Fe4NiPtB6 (space group Amm2), 1 + 1 superlattice / MACE-MPA-0 (machine-learned potential) (remark: doubtful: it relaxed to a cell whose proportions differ from the given one's by over 8%) / volume: 8.4 Å³ per atom
Mo₂S₂TeSe (space group R3m), (1+1) SL / r2SCAN+rVV10 / volume: 20.3 Å³ per atom
MnNiAs (space group Pmm2) / DFT-PBEsol / volume: 12.6 Å³ per atom
Cd₄BiAsCl₂ (space group P3m1), (1+1) SL / RPBE / volume: 36.4 Å³ per atom
CdHgZn₂Se₂Te₂ (space group Pc), (2+2) SL / Stillinger-Weber (force field) / volume: 28.1 Å³ per atom
Cu₃Te₂ (space group P4mm) / DFT-PBEsol / volume: 18.8 Å³ per atom
HfTiN₂ (space group P3̄m1) / PET-OMat-S (machine-learned potential) / volume: 11.2 Å³ per atom
HgGeO₃ (space group R3̄c) / MACE-MPA-0 (machine-learned potential) / volume: 11.4 Å³ per atom
YAgSn (space group P63mc) / DFT-r2SCAN / volume: 23.8 Å³ per atom
HfSnGeSiO₈ (space group Cmmm), (2+2) SL / MACE-MPA-0 (machine-learned potential) / volume: 10.7 Å³ per atom
LiCdB₂ (space group P3̄m1), (2+2) SL / DFT-PBEsol / volume: 12.1 Å³ per atom
AgAu (space group P4/mmm), (1+1) SL / RPBE+D3 / volume: 18.1 Å³ per atom
MnPdNi₂ (space group I4̄m2) / DFT-PBEsol (remark: not the ground state) / volume: 12.1 Å³ per atom
CrMoN₂ (space group P6₃/mmc) / SevenNet-0 (machine-learned potential) / volume: 9.3 Å³ per atom
HfNbO₄ (space group P2₁) / MACE-MPA-0 (machine-learned potential) / volume: 11.5 Å³ per atom
hexagonal lanthanum tribromide / MS2 / volume: 31.5 Å³ per atom [observed: volume 30.98 Å³/atom (diffraction)]
rock-salt HfC (space group Fm-3m) / DFT (LDA) / volume: 12.0 Å³ per atom
Cd₂TeSe (space group P4/mmm), (1+1) SL / DFT-r2SCAN / volume: 25.5 Å³ per atom
ZnCdSeTe (space group P3m1), (4+4) SL / DFT-PBEsol / volume: 27.9 Å³ per atom
ZrWSn₂Se₄S₄ (space group C2/m), (1+1) SL / PET-OMat-S (machine-learned potential) / volume: 26.1 Å³ per atom
Cs2SnGeBr6 (space group P4/mmm), 2 + 2 superlattice / PET-MAD-S 1.6 (machine-learned potential) / volume: 36.8 Å³ per atom
KLiTa2O6 (space group R3) / DFT-PBEsol / volume: 12.3 Å³ per atom
LuAuSn (space group P6₃mc) / DFT-r2SCAN / volume: 22.7 Å³ per atom [observed: LuAuSn (F-43m): volume 23.58 Å³/atom (diffraction)]
Pt4S3Se4Te (space group P3m1) / PBE+D3(BJ) / volume: 19.8 Å³ per atom
CoNiPtCu3 (space group P3m1), 1 + 1 superlattice / DFT-PBEsol / volume: 11.9 Å³ per atom
Hf₂GeSiO₈ (space group I4̄) / DFT-PBE / volume: 10.2 Å³ per atom
Al₃Ga₃P₂As₂Sb₂ (space group Pc), (2+2) SL / PET-OMAD-S (machine-learned potential) / volume: 23.8 Å³ per atom
Pd (space group Fm-3m) / DFT-PBEsol / volume: 14.6 Å³ per atom [observed: volume 14.75 Å³/atom (diffraction)]
ZrTiSi₂ (space group P2₁/m) / DFT-r2SCAN / volume: 16.3 Å³ per atom
Nb₂Mo₃W₃ (space group R3̄m), (2+2) SL / DFT (LDA) / volume: 15.7 Å³ per atom
VWFe₄Al₂ (space group P4/mmm), (1+1) SL / DFT-PBEsol / volume: 11.7 Å³ per atom
FeCo₃ (space group Pmm2) / DFT-PBE / volume: 11.1 Å³ per atom